Calculated properties

As measured, Lu5Ge3 (P63/mcm) has a = 8.24, c = 6.17 Å (hexagonal). Lu5Ge3 (#193) was studied in revPBE, where its a-axis length equals 8.349 Å and its c-axis lattice parameter equals 6.273 Å. As measured, Lu2O3 (Ia-3) has a formation enthalpy of -448.9 kcal/mol (body-centred cubic, 298.15 K). lutetium oxide (Lu2O3) (#206) was studied in r²SCAN+rVV10, where its ΔE_f equals -3.92 eV/atom. Within PBE0, manganese(II) bromide (MnBr2) (#164) is found to have a V/N of 31.3 A^3/atom. Experiment gives CeCo3B2 (P6/mmm) a = 5.061, c = 3.038 Å (diffraction). CeCo3B2 (#191) was studied in LAK, where its a-axis length equals 5.232 Å and its c-axis lattice parameter equals 2.953 Å. In the lab, SrB6 (Pm-3m) shows a formation enthalpy of -50.4 kcal/mol (298 K). Within RPBE, strontium hexaboride (SrB6) (#221) is found to have a ΔE_f of -0.45 eV/atom. Experiment gives NiI2 (R-3m) a static permittivity of 6.2 (along c, infrared reflectivity). CdCl2-type NiI2 (R-3m) was studied in r²SCAN+D3, with HSE06's ε∞, where its static dielectric constant ε_0 equals 7.0. When CsPbCl3 (Pm-3m) is measured, the C44 is 5.04 GPa (by ultrasound). cubic cesium lead chloride (#221) was studied in vdW-DF-cx, where its elastic constant C33 equals 57.8 GPa, its elastic constant C44 equals 5.3 GPa and its elastic constant C66 equals 5.3 GPa. pyrite-type zinc disulfide (at the r2SCAN geometry) was studied in LC-ωPBE, where its calculated direct band gap equals 7.85 eV. In the lab, SrTiO3 (Pm-3m) shows a volume of 11.91 Å³/atom (diffraction). Within LAK, tausonite (strontium titanate) is found to have a V/N of 12.2 A^3/atom. cubic spinel cadmium chromite was studied in PBE+D3, where its static dielectric constant ε_0 equals 11.8. Within r²SCAN+U, corrected for spin-orbit coupling, PbFeO(BO3) (#62) is found to have a ΔE_f of -1.95 eV/atom. CaZn2N2 (#164) was studied in HSEsol, where its V/N equals 12.0 A^3/atom.